[r2SCAN+rVV10] AsBiNa₂ (P2₁/c, monoclinic): mean atomic volume = 27.2 A^3/atom
[PBEsol+DMFT at 600 K with U = 6.8 eV and a fixed double counting, paramagnetic] Co₂Ni₃Zn₅ (P4/mmm, tetragonal), u: 6.8, double counting: fixed, kelvin: 600: PM-state E_gap (DMFT) = 0.0 eV, DMFT mass enhancement 1/Z = 2.3, DMFT-calculated electronic heat capacity coefficient per f.u. = 45.1 mJ/(mol K²), maximum persistent local magnetic moment along one axis in the paramagnetic state (DMFT) = 0.8 μ_B, largest single-axis instantaneous local moment from dynamical mean-field theory = 1.51 μ_B
[an optimally tuned hybrid (PBE-based)] W3Se2Br12 (C2/m): optimally tuned αSR = 8.9 %, quadratic spread of the Wannier function used to tune the functional = 3.00 Å²
[HSE06] AgF₄MoO₂ (P-1, triclinic): enthalpy of formation = -1.89 eV atom⁻¹
[a learned potential, on a structure that the potential relaxed and DFT didn't] Nb3C (P63/mmc): MLIP-relaxed volume (no DFT relaxation) = 15.15 A^3/atom, formation energy from a machine-learning potential on its own relaxed structure without DFT relaxation = -0.309 eV atom⁻¹, energy relative to competing phases from a machine-learning potential, on a geometry optimized with the potential but not with DFT = 148 meV atom⁻¹
[HSE06] BeLiP (F-43m, cubic): magnetization M = 0.00 μB per atom
[r²SCAN] Ca₅Cl₂O₈ (C2, monoclinic): mean atomic volume = 15.6 A^3/atom
[HSE06] Be₂H₆Mg (C222, orthorhombic): magnetization M = 0.00 μB per atom
[r2SCAN+U] Fe₄KLaO₈ (P-31m, trigonal): theoretical electronic band gap = 3.46 eV
[r²SCAN] CrLi₄N₃ (Ibca, orthorhombic): largest site-resolved magnetic moment = 0.86 μ_B, saturation magnetization = 0.16 T, energy change from FM to the most stable non-FM ordering = 8 meV per magnetic atom
[TASK] N₂SrZr (R-3m, rhombohedral): theoretical difference between the minimum direct gap and the fundamental gap with the TASK functional = 0.52 eV
[r2SCAN+rVV10] Cs₂Se₄TaTl (I-42m, tetragonal): magnetization M = 0.00 μB per atom
[r²SCAN] KNaPdC2 (P21/m): bulk modulus = 41 GPa
[PBEsol+DMFT at 600 K with a fixed double counting] CuMnTi₂ (Fm-3m, cubic), double counting: fixed, kelvin: 600: magnetic-ion character at the poorer band edge in DMFT, set to 0 if gapless or if a wide band determines the gap = 0.0 %, DMFT lasting moment m averaged over the Mn sites = 0.2 μ_B
[PBE] CoMnNiSb (F-43m, cubic): crystallographic density Dx = 8.93 g/cm^3, decomposition energy ΔEd (compound minus competing phases) = 120 meV atom⁻¹, cohesion energy = 4.12 eV atom⁻¹, density of states at the Fermi energy = 1.04 per eV per atom
[DD-r2SCANH with spin-orbit coupling] GaLiO₈W₂ (P2/c, monoclinic): excess of the smallest direct bandgap over the fundamental bandgap at the DD-r2SCANH level = 0.04 eV
[r²SCAN] AgCs₂F (R-3m, rhombohedral): magnetization M = 0.00 μB per atom
[DD-r2SCANH with spin-orbit coupling] BaNO₃Re (P4₁, tetragonal): excess of the smallest direct bandgap over the fundamental bandgap at the DD-r2SCANH level = 0.00 eV
[r²SCAN] SiB4S4 (I-4): theoretical electronic band gap = 1.96 eV
[r2SCAN+rVV10] Ag₂BaGe₂ (I4/mmm, tetragonal): enthalpy of formation = -0.37 eV atom⁻¹
[r²SCAN] AgScSi (P-62m, hexagonal): bulk modulus = 109 GPa
[r2SCAN+rVV10] AgBr₆Cs₂Sc (Fm-3m, cubic): enthalpy of formation = -1.75 eV atom⁻¹
[r2SCAN+rVV10] BeP2O5F2 (C2/c): magnetization M = 0.00 μB per atom
[r²SCAN] CuFe₄P (P-3m1, trigonal): magnetization M = 1.69 μB per atom
[r2SCAN+U] BiNiO₃ (R3, rhombohedral): mean atomic volume = 12.3 A^3/atom
[r2SCAN+U] AgCrF6 (R-3): magnetization M = 0.12 μB per atom
[HSE06] Li₂S₂ (I4/mcm, tetragonal): magnetization M = 0.00 μB per atom
[r2SCAN+rVV10] LiN₂Nb (P2/m, monoclinic): magnetization M = 0.00 μB per atom
[r2SCAN+U] α-Sr2VO4 (I4/mmm): theoretical minimum direct band gap = 1.00 eV [experimental value: Sr2VO4 (I4/mmm): band gap = 0.2 eV (film, optical conductivity)]
[PBE] Cl₂Ra (Fm-3m, cubic): crystallographic density Dx = 4.56 g/cm^3, cohesion energy = 3.97 eV atom⁻¹ [experimental value: Cl2Ra (phase not stated): density = 4.91 g/cm³ (monoclinic)]
[r2SCAN+U+rVV10] CrF₃Rb (P3₁21, trigonal): magnetization M = 0.80 μB per atom
[r2SCAN+rVV10] BCo₃O₅ ludwigite: magnetization M = 0.33 μB per atom